Si3N4 in Pnma; hybrid DFT (HSE06); calculated least direct gap: 5.46 eV [observed: Si3N4 (Fd-3m): band gap = 4.85 eV (powder, soft X-ray emission and absorption)]
Cr2W2O9 in Pmmn, orthorhombic; hybrid DFT (HSE06); calculated least direct gap: 2.02 eV
Sr3LaScN4 in P21/c; r2SCAN+rVV10; calculated least direct gap: 1.44 eV
NiInO3 in P21/c; r2SCAN+U; calculated least direct gap: 0.54 eV
rock-salt barium oxide in Fm-3m, cubic; DFT (r2SCAN); calculated least direct gap: 2.38 eV [observed: smallest direct gap = 3.98 eV (NaCl type, single crystal, 2 K, direct gap at X point)]
GaMoO4 in C2/m, monoclinic; hybrid DFT (HSE06); calculated least direct gap: 2.15 eV
ScSnSbS5 in Pnma; r2SCAN+rVV10; calculated least direct gap: 1.21 eV
HfB2O5 in P21/c; PBE0; calculated least direct gap: 7.20 eV; calculated band gap with spin-orbit coupling: 7.07 eV; density: 6.87 g/cm³; energy above competing phases: -21 meV/atom
Tl4O(CO3) in C2/m, monoclinic; DFT (r2SCAN); calculated least direct gap: 1.87 eV
La3AgO5 in Pbca; DFT (r2SCAN); calculated least direct gap: 3.08 eV
SrPb3YbSnTe6 in P3m1, trigonal; hybrid DFT (HSE06); calculated least direct gap: 1.21 eV
AgTiVO5 in P212121; DFT (r2SCAN); calculated least direct gap: 1.68 eV